DFT (r2SCAN) gives Ca3Ni2Ga3 (Cmcm) a V/N of 20.6 A^3/atom.

r2SCAN+rVV10 gives the (031) La₅Ge₄ surface (Pnma, No. 62) a surface energy of 1.14 J m⁻².

r2SCAN+rVV10 gives ordered HgTe₀.₈S₀.₂ (R3m, No. 160) a bulk modulus K of 45 GPa.

DFT-PBEsol predicts that Sc2Ir3Al (Cmmm) has a V/N of 15.2 A^3/atom.

DFT (r2SCAN) predicts that the (01-12) surface of V6Fe7 (R-3m) has a surface energy of 2.56 J m⁻².

r2SCAN+rVV10 gives the (310) surface of Nb21S8 (I4/m) a surface energy of 2.10 J m⁻².

DFT (r2SCAN) gives Sr₂YOsO₆ (P2₁/c, No. 14) a V/N of 13.8 A^3/atom.

the study of a defect (r2SCAN, against HSE06's band edges) gives Zn at an interstitial site (Znᵢ) in Ca₃MoO₆ (R3̄, No. 148) an E_form (mid-gap Fermi level, growth conditions favoring the defect) of -0.62 eV and an interstitial formation energy at mid-gap (elemental reference) of -0.62 eV.

vdW-DF-cx gives GeMoO₂ (R3̄m, No. 166) a net magnetization of 0.00 μB per atom.

DFT (r2SCAN) predicts that ordered Ga₀.₂₅Al₀.₇₅N (Pm, No. 6) has a shear modulus G of 127 GPa and an elastic modulus (E) of 317 GPa.

DFT (r2SCAN) predicts that the (10-1) surface of SrCaYRuO6 (Pc) has a surface energy of 1.34 J m⁻².

DFT (r2SCAN) gives CaNi₃Ga₂ (P6/mmm, No. 191) a V/N of 14.8 A^3/atom.

In experiments on PbTe0.5Se0.5 (alloy, Fm-3m), the band gap is 0.3 eV (300 K, optical gap). hybrid DFT (HSE06) predicts that ordered PbTe₀.₅Se₀.₅ (R3̄m, No. 166) has a theoretical min. direct gap of 0.94 eV and a theoretical band gap including spin-orbit coupling of 0.20 eV.

DFT (r2SCAN) gives the (100) Y₆RhAg₅ surface (Cmmm, No. 65) a *H₂O adsorption energy ΔE from r2SCAN of -0.94 eV, a *NH₃ adsorption energy ΔE from r2SCAN of -1.02 eV and an E_ads(H₂O) − E_ads(NH₃) (r2SCAN) of 0.078 eV.

DFT (r2SCAN) predicts that SrIrP (P213) has an E_f of -1.13 eV atom⁻¹.

DFT (r2SCAN) gives the (011) Pr₃Cu₄Sn₄ surface (Immm, No. 71) (remark: on (011), C next to Pr, H to Pr and Sn) an energy barrier for CH₄ dissociation from the molecularly adsorbed state (r²SCAN) of 1.64 eV, an energy barrier for dissociating gaseous CH₄ on the surface (r²SCAN) of 1.382 eV, a final-state energy for CH₄ dissociation onto adjacent sites (r2SCAN) of 1.04 eV and a TS energy for CH₄ bond scission calculated with the r2SCAN meta-GGA of 1.38 eV.

DFT (r2SCAN) gives AgO (P4₂/mmc, No. 131) a net magnetization of 0.00 μB per atom.

r2SCAN+U predicts that Ba₁₅Cu₈CoO₂₄ (P1, No. 1) has an E_f of -2.13 eV atom⁻¹.

DFT (r2SCAN) predicts that KNdPdO₃ (C2/m, No. 12) (remark: 4f moments left out) has a net magnetization of 0.00 μB per atom.

DFT (r2SCAN) predicts that Fe₆CoGe (R3̄m, No. 166) has an elongation of the equilibrium crystal habit of 1, an equilibrium crystal shape (ECS) flatness of 1.07, an area-averaged γ of the equilibrium crystal shape (ECS) of 2.22 J m⁻², an energy of formation for a particle 5 nanometres in size of 0.119 eV atom⁻¹ and a sphericity of the Wulff shape of 0.97.

DFT (r2SCAN) gives the (123) Mg₅Rh₆Ge surface (Immm, No. 71) a work function of 4.34 eV.

DFT (r2SCAN) predicts that Sm₂ZnGa₃ (Fmmm, No. 69) has a mass per unit volume of 7.35 g/cm^3, a signed distance to the hull of all other phases (positive above) of 29 meV per atom and a DOS(E_F) of 0.62 per eV per atom.

DFT (r2SCAN) gives the (131) Fe₅Be surface (Cmmm, No. 65) (remark: on (131), next to Fe) an energy barrier for dissociating gaseous N₂ on the surface (r²SCAN) of 0.15 eV, an energy barrier for N₂ dissociation from the molecularly adsorbed state (r²SCAN) of 1.17 eV, a TS energy for N₂ bond scission calculated with the r2SCAN meta-GGA of 0.148 eV and a final-state energy for N₂ dissociation onto adjacent sites (r2SCAN) of -1.47 eV.

DFT (r2SCAN) gives a neutral Se vacancy defect (VSe) in Sc₂InSe (P4/nmm, No. 129) a total magnetic moment difference (cell with one vacancy minus perfect cell) of 0.00 Bohr magnetons.